Simulation summary

Formula	Symmetry	System	Method	Remark	Result	measured
NaYPd<sub>10</sub>	P6/mmm, #191	uniaxially strained by +1.6% along [0001]	SevenNet-l3i5 (machine-learned potential)	-	energy relative to the unstrained cell 2.618 meV/atom; uniaxial stress, positive in tension 2.854 GPa	-
orthorhombic La<sub>2</sub>TiO<sub>5</sub>	-	biaxial ε<sub>∥</sub> = -2%, (010) plane	SevenNet-0 (machine-learned potential)	-	energy relative to the unstrained cell 6.618 meV/atom; mean in-plane stress, positive in tension -3.396 GPa	-
Hf<sub>3</sub>Zr<sub>3</sub>Si<sub>2</sub>O<sub>16</sub>	C2, #5	-	GGA-PBE	-	mean distance from the Si site to its 4 nearest neighbours 1.685 Å	-
Ge	-	under an applied pressure of 1.5 GPa	LDA	-	volume 22 Å³ per atom	Ge (Fd-3m) at ambient pressure: volume = 22.63 Å³/atom (diffraction)
ZrSiN<sub>2</sub>O	Cc, #9	-	GGA-PBE	-	bulk modulus 126 GPa	-
Zr4Cr3Mn5	P63/mmc	-	GGA-PBE	-	formation energy -0.1 eV per atom	-
PbSbAsO<sub>6</sub>	P312, #149	biaxial ε<sub>∥</sub> = -1.2%, (0001) plane	LDA	-	energy relative to the unstrained cell 3.972 meV/atom; mean in-plane stress, positive in tension -3.810 GPa	-
NaIn<sub>3</sub>	Pm-3m, #221	-	GGA-PBE	-	calculated band gap 0.0 eV	-
3R-MoS<sub>2</sub>	R3m, #160	-	optB88-vdW	-	lowest optical phonon at the zone centre (negative if imaginary) 274.4 cm⁻¹	-
InAlP<sub>2</sub>	R-3m, #166	-	GGA-PBEsol	-	volume 18 Å³ per atom	-
Nb<sub>2</sub>CN	Pmm2, #25	biaxial ε<sub>∥</sub> = +1%, (100) plane	r²SCAN	-	volume 11 Å³ per atom	-
cubic CaNbO<sub>3</sub>	-	-	GGA-PBE	-	lowest optical phonon at the zone centre (negative if imaginary) -78.52 cm⁻¹	-
TaVO<sub>5</sub>	Pm, #6	under an applied pressure of 1.5 GPa	HSE	-	calculated band gap 2.2 eV	-
TiSiC2	P3m1	-	PET-OMat-S (machine-learned potential)	-	formation energy -0.1 eV per atom	-
W<sub>3</sub>Ge<sub>2</sub>Si<sub>4</sub>	I4/mmm, #139	(001) in-plane biaxial strain of +2.25%, no out-of-plane cell relaxation	GGA-PBEsol	-	density of states within about 0.2 eV of the Fermi level 0.143 states/eV per atom; energy relative to the unstrained cell 21.82 meV/atom; mean in-plane stress, positive in tension 10.75 GPa	-
InAl<sub>2</sub>Sb<sub>3</sub>	P3m1, #156	-	PBE0	-	calculated band gap 1.8 eV	-
In<sub>3</sub>Sn	Cmmm, #65	biaxial ε<sub>∥</sub> = +1.5%, (010) plane	r²SCAN	doubtful	mean Fermi velocity 10.39 10⁵ m/s	-
ScCrH<sub>2</sub>	Pmmm, #47	-	GGA-PBEsol	-	volume 10 Å³ per atom	-
Ce<sub>3</sub>GaBr<sub>3</sub>	Pm-3m, #221	-	PET-OMat-S (machine-learned potential)	-	volume 32 Å³ per atom	volume = 30.92 Å³/atom (293 K, diffraction)
Ge<sub>4</sub>Si	Imma, #74	biaxial ε<sub>∥</sub> = -1.5%, (001) plane	GGA-PBE	-	calculated smallest direct gap 0.369 eV	Si0.2Ge0.8 (hexagonal (lonsdaleite, 2H) random alloy, P63/mmc): band gap = 0.57 eV (nanostructure, 4 K, photoluminescence)
HfTaAl<sub>3</sub>C<sub>4</sub>	P-6m2, #187	uniaxially strained by +0.8% along [1-100]	SevenNet-l3i5 (machine-learned potential)	-	volume 12 Å³ per atom	-
Nb<sub>5</sub>As<sub>6</sub>	P6<sub>3</sub>/mcm, #193	-	PET-OMat-S (machine-learned potential)	without LO-TO splitting	highest zone-center phonon frequency 258 cm⁻¹	-
MoSeTe	-	2D slab, uniaxially strained in-plane by +1.5%, normal to a shortest lattice vector, remaining dimensions unchanged	GGA-PBEsol	-	mean electron effective mass 0.57 electron masses	-
Ga<sub>3</sub>P<sub>2</sub>N	Cmc2<sub>1</sub>, #36	uniaxially strained by +1.6% along [001]	HSE06@PBE	-	calculated band gap 2.3 eV	-
Ga4C3	R-3m	-	PET-OMAD-S (machine-learned potential)	-	bulk modulus 140 GPa	-
ScSnSe<sub>2</sub>I	I-4m2, #119	-	GGA-PBEsol	-	hole mass (harmonic mean over directions) 0.316 m_e	-
HfGeZrTiO<sub>8</sub>	I-4, #82	biaxial ε<sub>∥</sub> = +0.8%, (001) plane	r²SCAN	-	strain normal to the (001) plane -0.580 %	-
GaAlNAs	P222<sub>1</sub>, #17	-	GGA-PBE	-	density of states within about 0.4 eV of the Fermi level 0.126 states/eV per atom; energy relative to the Pmm2 order -0.193 meV/atom	-
Hf<sub>4</sub>AgZnAl<sub>6</sub>	C2/m, #12	sheared by +4.5% between the [010] and [100] axes	rev-vdW-DF2	-	density of states within about 0.4 eV of the Fermi level 0.546 states/eV per atom; energy relative to the unstrained cell 9.039 meV/atom; shear stress 3.691 GPa	-
beta-GaS	P6<sub>3</sub>/mmc, #194	-	PBE+D3(BJ)	-	calculated smallest direct gap 1.677 eV	smallest direct gap = 2.79 eV (powder, diffuse reflectance)
HfSSe	-	2D slab, uniaxial ε = -0.8% along the shortest lattice translation	HSE	-	ionization potential 6.1 eV	-
CsGaTe<sub>2</sub>	C2/c, #15	-	GGA-PBEsol	-	shortest distance from Ga to its first shell of neighbours 2.610 Å; longest distance from Ga to its first shell of neighbours 2.650 Å	-